crystal & symmetry & functional & V/N [Å³ per atom] & experiment \\
\hline
ReZn & P$\bar{6}$m2 & DFT (r2SCAN) & 14 & - \\
Sr$_{2}$GaSbO$_{6}$ & R3 & hybrid DFT (HSE06) & 14 & - \\
CaY$_{3}$Si$_{4}$C$_{2}$ & P2/m & DFT (r2SCAN) & 19 & - \\
PbZnGeO$_{4}$ & Cc & DFT (r2SCAN) & 15 & - \\
Sn$_{2}$TeI$_{2}$ & P$\bar{3}$m1 & DFT (r2SCAN) & 39 & - \\
AlReO$_{2}$F$_{4}$ & P4/mmm & r2SCAN+rVV10 & 13 & - \\
BaMo$_{3}$S$_{3}$ & P6$_{3}$/m & DFT (r2SCAN) & 21 & - \\
GeSi$_{2}$O$_{6}$ & P3$_{1}$ & DFT (r2SCAN) & 13 & - \\
SrO2 & C2/c & DFT (r2SCAN) & 15 & SrO2 (I4/mmm): volume 13.76 Å³/atom (diffraction) \\
Ba$_{3}$Nb$_{8}$O$_{21}$ & P6$_{3}$/mcm & DFT (r2SCAN) & 14 & - \\
KSb$_{3}$O$_{5}$ & P2$_{1}$/c & DFT (r2SCAN) & 19 & volume 18.39 Å³/atom (diffraction) \\
Y$_{3}$Mg$_{3}$Pt$_{4}$Au$_{2}$ & P$\bar{3}$m1 & DFT (r2SCAN) & 19 & - \\